Computed values

| compound | symmetry | case | experiment | functional | result |
|---|---|---|---|---|---|
| zinc-blende ZnS | - | - | density = 4.09 g/cm³ (α, cubic, 293 K), a = 5.41 Å (quoted from Landolt-Börnstein) | PBEsol | density 4.200 g/cm³; mean distance to the nearest neighbour 2.321 Å; lattice constant a 5.361 Å; mean distance from the S site to its 4 nearest neighbours 2.321 Å |
| L12 TiPd$_{3}$ | Pm-3m | - | a = 3.82 Å (diffraction) | PBEsol | density 10.54 g/cm³; mean distance to the nearest neighbour 2.735 Å; lattice constant a 3.867 Å; mean distance from the Pd site to its 12 nearest neighbours 2.735 Å |
| AuCu3-type ScIn$_{3}$ | - | - | a = 4.477 Å (Cu3Au type) | PBEsol | density 7.308 g/cm³; mean distance to the nearest neighbour 3.151 Å; lattice constant a 4.456 Å; mean distance from the Sc site to its 12 nearest neighbours 3.151 Å |
| LaNi$_{2}$P$_{2}$ (lanthanum nickel phosphide) | I4/mmm | - | a = 4.007, c = 9.632 Å (diffraction) | PBEsol | density 7.087 g/cm³; mean distance to the nearest neighbour 2.438 Å; lattice constant a 3.959 Å; lattice constant c 9.514 Å; mean distance from the La site to its 16 nearest neighbours 3.079 Å |
| LuAsO$_{4}$ | I4$_{1}$/amd | - | a = 6.949, c = 6.227 Å (diffraction) | PBEsol | density 6.859 g/cm³; mean distance to the nearest neighbour 1.798 Å; lattice constant a 6.975 Å; lattice constant c 6.249 Å |
| TaNbC$_{2}$ (tantalum niobium carbide) | P4/nmm | 2/2 SL | - | PBEsol | density 11.27 g/cm³; mean distance to the nearest neighbour 2.212 Å; lattice constant a 3.142 Å; lattice constant c 8.896 Å; mean distance from Ta to its 6 nearest neighbours 2.219 Å; mean distance from Nb to its 6 nearest neighbours 2.226 Å |
| TiZr$_{3}$N$_{4}$ (titanium zirconium nitride) | I4/mmm | - | - | PBEsol | density 6.965 g/cm³; mean distance to the nearest neighbour 2.220 Å; lattice constant a 4.486 Å; lattice constant c 8.945 Å; mean distance from the Ti site to its 6 nearest neighbours 2.225 Å |
| face-centered cubic Zr | - | - | Zr (P63/mmc): density = 6.45 g/cm³ (given as specific gravity) | PBEsol | density 6.811 g/cm³; mean distance to the nearest neighbour 3.157 Å; lattice constant a 4.464 Å; mean distance from the Zr site to its 12 nearest neighbours 3.157 Å |
| PdSe | P42/mmc | - | PdSe (P42/m): density = 7.8 g/cm³ | PBEsol | density 7.161 g/cm³; mean distance to the nearest neighbour 2.431 Å; lattice constant a 3.673 Å; lattice constant c 6.373 Å; mean distance from the Se site to its 4 nearest neighbours 2.431 Å |
| AgNO$_{3}$ | R-3c | - | a = 5.203, c = 17.045 Å (calcite type (NaNO3 structure), hexagonal cell, 437 K); AgNO3 (Pbca): density = 4.3 g/cm³ (specific gravity) | PBEsol | density 4.439 g/cm³; mean distance to the nearest neighbour 1.496 Å; lattice constant a 5.091 Å; lattice constant c 16.98 Å; mean distance from the Ag site to its 6 nearest neighbours 2.407 Å |
| GaSc$_{3}$N$_{4}$ (gallium scandium nitride) | R-3m | - | - | PBEsol | density 5.035 g/cm³; mean distance to the nearest neighbour 2.198 Å; lattice constant a 3.137 Å; lattice constant c 30.25 Å; mean distance from the Sc site to its 6 nearest neighbours 2.222 Å |
| NaCdSi (sodium cadmium silicide) | P4/nmm | - | - | PBEsol | density 4.027 g/cm³; mean distance to the nearest neighbour 2.843 Å; lattice constant a 4.254 Å; lattice constant c 7.451 Å; mean distance from the Cd site to its 4 nearest neighbours 2.733 Å |
| BAlN2 | P-4m2 | - | - | PBEsol | density 3.388 g/cm³; mean distance to the nearest neighbour 1.693 Å; lattice constant a 2.795 Å; lattice constant c 4.128 Å; mean distance from the B site to its 4 nearest neighbours 1.642 Å |
| rock-salt PbTe | Fm-3m | (001) biaxial strain, ε = +0.75% | unstrained PbTe (cubic, Fm-3m): density = 8242 kg/m³ (300 K) | PBEsol | density 8.197 g/cm³; mean distance to the nearest neighbour 3.220 Å; shortest distance from Te to its first shell of neighbours 3.220 Å; longest distance from Te to its first shell of neighbours 3.245 Å; strain normal to the (001) plane -0.047 % |
| Ca2Sb | I4/mmm | - | a = 4.67 Å (X-ray diffraction); Ca2Sb (I4mm): density = 3.65 g/cm³ (single crystal) | PBEsol | density 3.643 g/cm³; mean distance to the nearest neighbour 3.172 Å; lattice constant a 4.716 Å; lattice constant c 16.56 Å; mean distance from the Sb site to its 9 nearest neighbours 3.305 Å |
| Sr-Ca compound Sr$_{3}$Ca | Pm-3m | - | - | PBEsol | density 2.571 g/cm³; mean distance to the nearest neighbour 4.105 Å; lattice constant a 5.805 Å; mean distance from Ca to its 12 nearest neighbours 4.105 Å; mean distance from Sr to its 12 nearest neighbours 4.105 Å |
| CuBaAs (copper barium arsenide) | P-6m2 | - | - | PBEsol | density 6.329 g/cm³; mean distance to the nearest neighbour 2.764 Å; lattice constant a 4.266 Å; lattice constant c 4.591 Å; mean distance from the Cu site to its 3 nearest neighbours 2.463 Å |
| RuCoSi (ruthenium cobalt silicide) | F-43m | - | - | PBEsol | density 7.779 g/cm³; mean distance to the nearest neighbour 2.354 Å; lattice constant a 5.436 Å; mean distance from the Ru site to its 4 nearest neighbours 2.354 Å |
| Cu-Cd compound CuCd | P4/mmm | - | - | r2SCAN | density 9.246 g/cm³; mean distance to the nearest neighbour 2.740 Å; lattice constant a 3.106 Å; lattice constant c 3.276 Å; mean distance from the Cu site to its 12 nearest neighbours 2.862 Å |
| W-Ta compound W$_{2}$Ta | I4/mmm | - | - | PBEsol | density 18.72 g/cm³; mean distance to the nearest neighbour 2.743 Å; lattice constant a 3.182 Å; lattice constant c 9.613 Å; mean distance from the Ta site to its 8 nearest neighbours 2.782 Å |
| rock-salt ScN | Fm-3m | -3.6% biaxial strain in the (001) plane | unstrained ScN (cubic, Fm-3m): density = 4.21 g/cm³ (theoretical density) | r2SCAN | density 4.537 g/cm³; mean distance to the nearest neighbour 2.168 Å; shortest distance from N to its first shell of neighbours 2.168 Å; longest distance from N to its first shell of neighbours 2.296 Å; strain normal to the (001) plane 2.069 % |
| Rh-Ir-Al compound RhIrAl$_{2}$ | P4/mmm | - | - | PBEsol | density 10.93 g/cm³; mean distance to the nearest neighbour 2.577 Å; lattice constant a 2.981 Å; lattice constant c 5.967 Å; mean distance from the Ir site to its 8 nearest neighbours 2.593 Å |
| Ti$_{2}$CSn MAX phase | P6$_{3}$/mmc | - | density = 6.4 g/cm³ (theoretical density from lattice parameters), a = 3.163, c = 13.675 Å | PBEsol | density 6.463 g/cm³; mean distance to the nearest neighbour 2.325 Å; lattice constant a 3.140 Å; lattice constant c 13.63 Å; mean distance from the Ti site to its 3 nearest neighbours 2.123 Å |
| HfNb$_{3}$N$_{4}$ (hafnium niobium nitride) | P-6m2 | - | - | PBEsol | density 9.996 g/cm³; mean distance to the nearest neighbour 2.196 Å; lattice constant a 2.991 Å; lattice constant c 11.00 Å; mean distance from the Nb site to its 6 nearest neighbours 2.198 Å |